Simulation summary

compound  space group  case  functional  remark  atomic volume [Å³ per atom]  experimental value
ScAl₄Sb₄P  No. 82  -  r²SCAN  -  28.5  -
ZrPd₅  No. 65  -  r2SCAN+rVV10  -  15.5  -
BeMgZn2Te4  P-42m  -  r²SCAN  -  28.2  -
Ag₃BiS₄  No. 121  -  SevenNet-0 (machine-learned potential)  doubtful: it relaxed to a cell whose proportions differ from the given one's by over 8%  25.4  -
Ti₂NAs  No. 160  -  GGA-PBEsol  -  12.5  -
NbWGe₂Si₂  No. 65  -  LAK  -  15.1  -
YSc₂Al₂N₅  No. 139  -  GGA-PBEsol  -  11.0  -
gold  -  +3% uniaxial strain along [001]  r2SCAN+SOC  -  17.4  unstrained Au (Fm-3m): volume = 16.88 Å³/atom (293 K, diffraction)
cesium silver bismuth chloride double perovskite  No. 225  -1.6% biaxial strain in the (001) plane  r2SCAN+D3(BJ)-ATM  -  30.6  unstrained Cs2AgBiCl6 (Fm-3m): volume = 31.43 Å³/atom (293 K, diffraction)
NaAsF6  R-3  -  PBEsol+D3(BJ)  -  13.2  -
V₈Pd  No. 139  -  r²SCAN  -  13.4  -
Fr₂LuAgI₂Br₄  No. 139  -  OFR2  -  36.4  -
YRu2GeAs  I4mm  -  MACE-MPA-0 (machine-learned potential)  -  17.9  -
SrCaF₄  No. 141  -  PET-MAD-S 1.6 (machine-learned potential)  -  14.8  -
LaPt3Al2  P6/mmm  -  GGA-PBEsol  -  17.9  -
SrAgPO₄  No. 63  -  HSE  -  14.2  -